Calculated properties

Measurements on ICl (P21/c) find a formation enthalpy of -8.44 kcal/mol (α, 298 K). We ran PBEsol on ICl [P2_1/c] and found that its formation energy is -0.2 eV per atom.
Experimentally, CoP (Pnma) has a formation enthalpy of -125.5 kJ/mol, or -0.6504 eV/atom (rhomb, 298 K). We ran vdW-DF3-opt2 on MnP-type CoP and found that its formation energy is -0.6 eV per atom.
Experimentally, YPd3 (Pm-3m) has a formation enthalpy of -316 kJ/mol, or -0.819 eV per atom (give or take 0.067, by direct synthesis calorimetry). When AuCu3-type YPd3 is calculated with r2SCAN+D3, the formation energy is -0.9 eV per atom.
Experimentally, GaS (P63/mmc) has a formation enthalpy of -209.2 kJ/mol (298 K). When beta-GaS is calculated with optB88-vdW, the formation energy is -0.7 eV per atom.